First-principles data

C1 Mo1 N2 Ti2 (I4/mmm) was studied in r²SCAN, where its resistivity times mean free path, ρλ (in the basal plane) equals 5.563 10⁻¹⁶ Ω m², its resistivity times mean free path, ρλ (along c) equals 49.15 10⁻¹⁶ Ω m², its Poisson's ratio (Hill average) equals 0.247, its longitudinal speed of sound in a polycrystal equals 9.250 km/s, its transverse speed of sound in a polycrystal equals 5.361 km/s and its elastic Debye temperature equals 827.4 K. Ge1 Si3 (P-4m2) (ε_biax = -0.8% in the (001) plane) was studied in SCAN, where its calculated smallest direct gap equals 0.895 eV. Within rSCAN, In2AlP3 (I-4m2) is found to have a volume of 23.8 Å³ per atom. Be1 Cd1 S1 Se1 (P3m1) (-2.25% (0001) biaxial strain, out-of-plane dimension fixed) was studied in PBEsol, where its calculated smallest direct gap equals 0.839 eV. Within PBE, F6 K2 Mg1 Zn1 (Fm-3m) is found to have a mean electron effective mass of 0.52 electron masses. wurtzite AlN (P63mc) (+1% biaxial strain in the (0001) plane) was studied in LDA, where its volume equals 10.3 Å³ per atom. In the lab, unstrained AlN (P63mc) shows a volume of 10.43 Å³/atom (diffraction). Within r²SCAN+rVV10, YB2 (I4/mmm) is found to have a density of states within about 0.2 eV of the Fermi level of 0.546 states/eV per atom and a mean Fermi velocity of 5.356 10⁵ m/s. columbium was studied in r²SCAN, where its resistivity at 300 K equals 19.4 μΩ cm. Experimentally, Nb (Im-3m) has a resistivity of 13 μΩ cm (bcc, 293 K). aluminium arsenide (with the lattice vectors of AlP) was studied in LDA, where its calculated smallest direct gap equals 2.672 eV. When unstrained AlAs (zincblende, F-43m) is measured, the smallest direct gap is 3.14 eV (300 K, transmission). rock-salt yttrium(III) nitride was studied in PBEsol, where its density equals 5.973 g/cm³, its mean distance to the nearest neighbour equals 2.427 Å, its lattice constant a equals 4.855 Å and its mean distance from the Y site to its 6 nearest neighbours equals 2.427 Å. Experiment gives YN (Fm-3m) a density of 5.9 g/cm³ (cubic, theoretical (fully dense) density) and a = 4.894 Å (diffraction). LiBaAs (P63/mmc) was studied in PBEsol (remark: doubtful), where its static dielectric constant equals 30.4. Within r²SCAN, TiAgGa2 (P3m1) is found to have a volume of 17.0 Å³ per atom. D022 vanadium trialuminide (under uniaxial strain of +3% in the [110] direction) was studied in PBE (remark: doubtful), where its density of states within about 0.2 eV of the Fermi level equals 0.208 states/eV per atom. delafossite copper indium oxide (R-3m) was studied in PBEsol (remark: without LO-TO splitting), where its highest zone-center phonon frequency equals 658 cm⁻¹. Measurements on it find a highest zone-centre phonon of 678 cm⁻¹ (3-layer polytype, powder, Raman). A15 Ta3Au was studied in PBEsol (remark: without LO-TO splitting), where its highest zone-center phonon frequency equals 209 cm⁻¹. Within PBEsol, ScAuGe (P63mc) (-1.5% biaxial strain in the (0001) plane) is found to have a strain normal to the (0001) plane of 1.244 %. Within r²SCAN, K1 Li1 Te1 (P4/nmm) is found to have a volume of 30.1 Å³ per atom. Measurements on it find a volume of 30.12 Å³/atom (diffraction). Cs1 F4 K3 (Pm-3m) was studied in PBEsol, where its formation energy equals -2.67 eV per atom. fluorite-type PtSn2 (Fm-3m) (-3% uniaxial strain along [111]) was studied in r²SCAN, where its density of states within about 0.2 eV of the Fermi level equals 0.320 states/eV per atom, its mean Fermi velocity equals 9.013 10⁵ m/s, its Drude plasma energy (mean over directions) equals 5.908 eV, its Drude plasma energy (in the basal plane) equals 5.966 eV, its Drude plasma energy (along c) equals 5.790 eV and its resistivity times mean free path, ρλ (mean over directions) equals 14.44 10⁻¹⁶ Ω m². ScAu2Al (Fm-3m) was studied in PET-OMAD-S (machine-learned potential) (remark: without LO-TO splitting), where its highest zone-center phonon frequency equals 235 cm⁻¹. Within PBEsol, hcp hafnium metal (ε_biax = -1% in the (0001) plane) is found to have a resistivity from phonons at 300 K (in the basal plane) of 31.62 μΩ cm, a resistivity from phonons at 300 K (along c) of 27.52 μΩ cm, an electron-phonon coupling constant λ of 0.410 and an electrons' mean free path at 300 K of 5.080 nm. Experimentally, unstrained Hf (P63/mmc) has an electron–phonon coupling constant of 0.34 (empirical, from tunnelling, Tc and specific heat). Experimentally, unstrained Hf (hexagonal, P63/mmc) has a resistivity of 32 μΩ cm (single crystal, in the basal plane, 273 K) and a resistivity of 32.7 μΩ cm (single crystal, along c, 273 K). L12 Ni3Ge (Pm-3m) (under uniaxial strain of +1.6% in the [111] direction) was studied in PBEsol (remark: doubtful), where its resistivity at 300 K equals 38.0 μΩ cm. Within r²SCAN, boron monophosphide (P6_3/mmc) is found to have a density of states within about 0.2 eV of the Fermi level of 0.251 states/eV per atom and a mean Fermi velocity of 11.23 10⁵ m/s. Mg1 O2 Zn1 (P-4m2) (ε_biax = -0.8% in the (100) plane) was studied in PW91, where its hole mass (harmonic mean over directions) equals 0.800 m_e, its energy relative to the unstrained cell equals 1.060 meV/atom and its mean in-plane stress, positive in tension equals -1.760 GPa. Within PBEsol, Cu1 Ir1 Ta2 (I4/mmm) is found to have a volume of 15.1 Å³ per atom. B2 CoGa was studied in PBEsol, where its elastic constant C44 equals 122.9 GPa, its Drude plasma energy (mean over directions) equals 4.254 eV, its resistivity times mean free path, ρλ (mean over directions) equals 13.76 10⁻¹⁶ Ω m², its Poisson's ratio (Hill average) equals 0.335, its longitudinal speed of sound in a polycrystal equals 5.682 km/s and its transverse speed of sound in a polycrystal equals 2.833 km/s. Mg3Sb2 (P-3m1) was studied in PBEsol, where its volume equals 25.8 Å³ per atom. When Mg3Sb2 (P-3m1) is measured, the volume is 26.18 Å³/atom (diffraction). Within r²SCAN, Al1 Ga1 N2 (P4/mmm) (under uniaxial strain of -3% in the [001] direction) is found to have an energy relative to the unstrained cell of 8.513 meV/atom and a uniaxial stress, positive in tension of -10.60 GPa. MgGeAs2 (I-42d) was studied in PBEsol, where its elastic constant C33 equals 67.42 GPa, its elastic constant C44 equals 36.25 GPa, its Poisson's ratio (Hill average) equals 0.310, its longitudinal speed of sound in a polycrystal equals 4.660 km/s, its transverse speed of sound in a polycrystal equals 2.445 km/s and its elastic Debye temperature equals 279.7 K. Within LDA, titanium(IV) oxide (Pnma) is found to have a calculated smallest direct gap of 3.133 eV. Experiment gives TiO2 (anatase, I41/amd) a smallest direct gap of 3.5 eV. rock-salt stannous telluride was studied in PBE, where its longitudinal speed of sound in a polycrystal equals 3.545 km/s, its transverse speed of sound in a polycrystal equals 2.112 km/s and its elastic Debye temperature equals 217.3 K. Measurements on SnTe (Fm-3m) find a longitudinal speed of sound of 3250 m/s (ultrasonic pulse echo), a transverse speed of sound of 1750 m/s (ultrasonic pulse echo) and a Debye temperature of 132 K (cubic). Ca1 Cl3 Ni1 (Pm-3m) was studied in AM05, where its density of states within about 0.2 eV of the Fermi level equals 0.283 states/eV per atom.